{"formula": "K2HOBr(100) surface", "sg": "P2_1/m, #11", "case": "6.3 Å film", "xc": "GGA-PBEsol", "E_vac − E_CBM [eV]": 1.14}
{"formula": "In2S (indium(I) sulfide)", "sg": "P31m, #157", "case": "(10-10) slab, 22.8 Å film", "xc": "BEEF-vdW", "E_vac − E_CBM [eV]": 3.70}
{"formula": "Ba2GeBi2(010) surface", "sg": "C2/m, #12", "case": "6.9 Å film", "xc": "sX-LDA", "E_vac − E_CBM [eV]": 2.99}
{"formula": "MoW4S7Se3", "sg": "Cm, #8", "case": "isolated sheet, 1 layer", "xc": "HSE06+D3(BJ)", "remark": "doubtful", "E_vac − E_CBM [eV]": 3.81}
{"formula": "Cr2Se2ClI", "sg": "Pmm2, #25", "case": "isolated sheet, 2 layers", "xc": "HSE06", "remark": "doubtful", "E_vac − E_CBM [eV]": 6.22}
{"formula": "SiGe", "sg": "Pnnm", "case": "(001) surface, 7.9 Å film, hydrogen-capped", "xc": "LDA", "E_vac − E_CBM [eV]": 3.34}
{"formula": "CaKRbH4(100) surface", "sg": "I4mm, #107", "case": "11.0 Å film", "xc": "HSE12s", "E_vac − E_CBM [eV]": 0.73}
{"formula": "ε-indium monoselenide", "case": "isolated sheet, 3 layers", "xc": "SCAN", "E_vac − E_CBM [eV]": 4.59, "observed": "InSe (layered, R3m): electron affinity 4.45 eV (few layers)"}